Computed values

compound, space group, system, experiment, method, result
In₄P₂SbAs, P-4m2, "m/n superlattice, m = 2, n = 2", -, r2SCAN, volume 28.6 Å³/atom
Au₂Cu₂In₃Sn, Pmm2, -, -, PBE, lattice constant a 3.717 Å; lattice constant b 4.214 Å; lattice constant c 10.37 Å; density 10.06 g/cm³; mean distance to the nearest neighbour 2.745 Å; mean distance from Cu to its 9 nearest neighbours 2.783 Å
gallium(II) sulfide, -, "two-dimensional (2D) nanosheet, double layer, interlayer rotation 180°, S at the Ga top site", -, PBE+D3(BJ), calculated smallest direct gap 2.244 eV
Au₂Pd₃, Immm, -, -, PBE, energy of formation -0.07 eV/atom
WMoSe2S2, P-6m2, 4 + 4 superlattice, "WMoSe2S2 (alloy, P63/mmc): optical gap 1.74 eV (nanostructure, UV-Vis absorbance)", GLLB-SC, calculated band gap 0.75 eV
silicon, -, "two-dimensional (2D) nanosheet, bilayer, parallel stacking, Si over Si", -, PBEsol, density of states within about 0.2 eV of the Fermi level 0.310 states/eV per atom
RhPt, P4/mmm, "m/n superlattice, m = 1, n = 1", -, PW91, volume 14.9 Å³/atom
Sn₂Ge₂S₄Se₃Te, P3m1, "m/n superlattice, m = 4, n = 4", -, PBE+D3(BJ), energy of formation -0.29 eV/atom